Calculated properties

crystal, symmetry, case, functional, average volume per atom [Å^3/atom], experiment
Sr2PdO3, "Immm, No. 71", -, WC, 14.9, volume 15.10 Å³/atom (diffraction)
AgAl4, "I4/mmm, No. 139", -, PET-OMAD-S (machine-learned potential), 16.2, -
Li2CaGeO4, "I-42m, No. 121", -, PET-OMat-S (machine-learned potential), 11.3, volume 10.89 Å³/atom (diffraction)
NaCl, -, -, r²SCAN, 22.0, "volume 22.43 Å³/atom (298 K, diffraction)"
RhAl3, P-6m2, -, vdW-DF2, 16.7, -
ordered YSb0.5P0.5, "P4/mmm, No. 123", -, DFT-LDA, 24.8, -
Au, -, under 6 GPa pressure, EAM (force field), 16.4, "Au (Fm-3m) at ambient pressure: volume 16.88 Å³/atom (293 K, diffraction)"
BP, "P-6m2, No. 187", -, r²SCAN, 10.4, BP (F-43m): volume 11.68 Å³/atom (diffraction)
full-Heusler TiNi2Sn, -, under 6 GPa pressure, PET-OMAD-S (machine-learned potential), 13.3, TiNi2Sn (Fm-3m) at ambient pressure: volume 14.11 Å³/atom (diffraction)
CdBeSSe, P3m1, -, GGA-PBEsol, 20.5, -
TiAgIrAl, "F-43m, No. 216", -, GGA-PBEsol, 15.0, -
LaB6, "Pm-3m, No. 221", -0.8% equibiaxial strain in (001), PET-OMat-S (machine-learned potential), 10.1, unstrained LaB6 (Pm-3m): volume 10.26 Å³/atom (diffraction)
Ti2VCN2, "I4/mmm, No. 139", -, r²SCAN, 9.3, -
1T-LiTiSe2, -, -, MACE-MPA-0 (machine-learned potential), 18.6, -
delafossite CuInO2, R-3m, -, GGA-PBE, 14.3, volume 13.60 Å³/atom (diffraction)
AlBN2, "P3m1, No. 156", +2.4% equibiaxial strain in (10-10), PET-OMat-S (machine-learned potential), 8.6, -